With BLYP, we obtain for orthorhombic CuSe$_{3}$Br in Pmna (remark: it relaxed far from the starting structure) a formation energy of -0.16 eV per atom.

With vdW-DF3-opt2, we obtain for L12-ordered CoPt$_{3}$ a formation energy of -0.05 eV per atom.

Experimentally, TmPt3 (Pm-3m) has a formation enthalpy of -364.4 kJ/mol (powder, direct synthesis calorimetry). With RPBE, we obtain for L12 TmPt$_{3}$ a formation energy of -1.04 eV per atom.

With BLYP, we obtain for H-phase Ti$_{2}$CS a formation energy of -1.21 eV per atom.

Experimentally, ZrAl3 (I4/mmm) has a formation enthalpy of -206 kJ/mol (at 298 K, by solution calorimetry). Calculations on D023 ZrAl$_{3}$ in I4/mmm with PET-MAD (a learned potential that was trained on r²SCAN), at its own relaxed structure and not DFT's yield a formation energy of -0.51 eV per atom.

Experimentally, BaSO4 (Pnma) has a formation enthalpy of -2.531 eV/atom (298.15 K). With PET-OMat (a learned potential that was trained on PBE), at its own relaxed structure and not DFT's, we obtain for baryte (BaSO$_{4}$) a formation energy of -2.24 eV per atom.

With RPBE, we obtain for tetragonal LaPd$_{2}$As$_{2}$ in I4/mmm a formation energy of -0.86 eV per atom.

Calculations on monoclinic MnPS$_{3}$ in C2/m with BLYP (remark: it relaxed far from the starting structure) yield a formation energy of -0.40 eV per atom.

With DFT-HSE06, we obtain for orthorhombic TlHgCl$_{3}$ in Pnma a formation energy of -0.89 eV per atom.

With DFT (LDA), we obtain for thio-LISICON Li$_{4}$GeS$_{4}$ a formation energy of -1.12 eV per atom.

Calculations on SrMn2As2 in P-3m1 with r²SCAN+D4 yield a formation energy of -0.94 eV per atom.

In experiments on Sr(N3)2 (Fddd), the formation enthalpy is 8.8 kJ/mol, or 0.013 eV/atom (298 K). Calculations on orthorhombic Sr(N$_{3}$)$_{2}$ in Fddd with PBE0 yield a formation energy of -0.09 eV per atom.